tetragonal PbTiO3, vanadium at the Ti position, 8.33% V
functional: HSE06 hybrid DFT
remark: doubtful: differences from other cells or methods may come from unequal k-meshes, smearings or other settings
largest atomic spin magnetic moment: 0.772 μB

cubic Ra2ZrSnO6 (Fm-3m), Rb at the Ra position (Rb_Ra), 1 in 8
functional: r2SCAN meta-GGA
largest atomic spin magnetic moment: 0.046 μB

orthorhombic SnSiGe2 (Pmm2), neutral vacancy on the Ge sublattice (V_Ge) (site 3 of 6), 32-atom cell
functional: DFT-LDA
largest atomic spin magnetic moment: 0.000 μB

rutile NiF2 (P4_2/mnm)
functional: DFT-LDA
largest atomic spin magnetic moment: 1.517 μB
experiment: ordered moment = 1.99 μB (for Ni, at a low temperature)

monoclinic VPtSSe3 (Cm), 2D slab, 1 layer
functional: HSE12s
largest atomic spin magnetic moment: 1.362 μB

tetragonal Sr2IrO4 (I4/mmm)
functional: r2SCAN meta-GGA
remark: doubtful: differences from other cells or methods may come from unequal k-meshes, smearings or other settings
largest atomic spin magnetic moment: 0.514 μB
experiment: Sr2IrO4 (I41/acd): ordered moment = 0.3 μB (for Ir)

VPt3S2Se6, sheet
functional: r2SCAN+D3(BJ)
largest atomic spin magnetic moment: 1.288 μB

gurimite (Ba3V2O8), Lu at the vanadium position (Lu_V), 1 in 4
functional: DFT (PBEsol)
remark: doubtful: two programs disagree under PBEsol
largest atomic spin magnetic moment: 0.519 μB

tetragonal Hf5MnFe4 (P4/mmm)
functional: r2SCAN meta-GGA
remark: doubtful
largest atomic spin magnetic moment: 0.992 μB

FeV2O4 (Fd-3m)
functional: HISS
largest atomic spin magnetic moment: 3.400 μB

tetragonal CsGdTe4 (100) (P4/nbm), 6.8 Å film
functional: HSE06 hybrid DFT
largest atomic spin magnetic moment: 7.095 μB

ZnVO3 (Pnma), (100) surface, 5.1 Å film
functional: r2SCAN meta-GGA
largest atomic spin magnetic moment: 0.790 μB

ilmenite NiTiO3
functional: PBEsol+SOC
remark: not the ground state
largest atomic spin magnetic moment: 1.501 μB
largest absolute orbital contribution to an atom's magnetic moment: 0.144 μB
experiment: ordered moment = 2.3 μB (for Ni, neutron diffraction)

monoclinic Ga2V2O7 (110) (C2/m), 14.6 Å film
functional: r2SCAN meta-GGA
largest atomic spin magnetic moment: 1.309 μB

tetragonal Tl2MnSnTe4 (100) (I-42m), 12.6 Å film
functional: optB88-vdW
remark: not the ground state
largest atomic spin magnetic moment: 4.397 μB

orthorhombic MgVGaO4 (Imma)
functional: HSE06 hybrid DFT
largest atomic spin magnetic moment: 1.850 μB

rhombohedral TaIrCoAl (R3m)
functional: r2SCAN meta-GGA
largest atomic spin magnetic moment: 1.636 μB

cubic Ba2PoMnO6 (Fm-3m), neutral vacancy on the Po sublattice (V_Po), 40-atom cell
functional: r2SCAN0
remark: not the ground state
largest atomic spin magnetic moment: 3.184 μB

rhombohedral Sr8RuIrO12 (R-3)
functional: optB88-vdW
remark: doubtful: the smearing may have much effect on the result
largest atomic spin magnetic moment: 1.583 μB

monoclinic NaCoNi2O6 (010) (C2/m), 12.5 Å film
functional: r2SCAN meta-GGA
largest atomic spin magnetic moment: 0.814 μB

orthorhombic HfMoO4 (100) (Cmmm), 13.4 Å film
functional: HSE12
largest atomic spin magnetic moment: 1.262 μB

perovskite InCrO3
functional: vdW-DF2
remark: not the ground state
largest atomic spin magnetic moment: 2.760 μB
experiment: ordered moment = 2.5 μB (for Cr, at 1.5 K, by neutron diffraction, on a polycrystal)

cubic Cs2VF6 (Fm-3m)
functional: BEEF-vdW
largest atomic spin magnetic moment: 0.967 μB

monoclinic Cs4RhO4 (010) (C2/m), 13.2 Å film
functional: AM05
largest atomic spin magnetic moment: 1.478 μB

tetragonal Gd2BiO2 (I4/mmm)
functional: HSE06 hybrid DFT
largest atomic spin magnetic moment: 6.930 μB

tetragonal Al5P2Sb3 (I-4m2), O at the P position (O_P), 1 in 10
functional: mTASK
remark: doubtful: the result may have an error that comes from the set-up or the analysis
largest atomic spin magnetic moment: 0.165 μB

trigonal BaVRuO6 (11-20) (P312), 7.7 Å film
functional: HSE06 hybrid DFT
remark: not the ground state
largest atomic spin magnetic moment: 1.267 μB

Ni2PtF8, (001)-cut slab, about 8 Å thick (on the ordered crystal's own axes), with H for the outermost F
functional: DFT (PBEsol)
largest atomic spin magnetic moment: 1.711 μB

orthorhombic BeH2O2 (P2_12_12_1), As at the O position (As_O) (site 2 of 2), 1 in 16
functional: DFT (PBEsol)
remark: doubtful: the result may have an error that comes from the set-up or the analysis
largest atomic spin magnetic moment: 0.090 μB

tetragonal PdFeCl4 (I-4)
functional: BLYP+U
largest atomic spin magnetic moment: 3.634 μB

tetragonal YZrCo2 (110) (P4/mmm), 4.5 Å film
functional: HSE06 hybrid DFT
remark: doubtful: the result may have an error that comes from the set-up or the analysis
largest atomic spin magnetic moment: 1.640 μB

SrSm2Al2O7 (I4/mmm)
functional: HSE06 hybrid DFT
largest atomic spin magnetic moment: 4.958 μB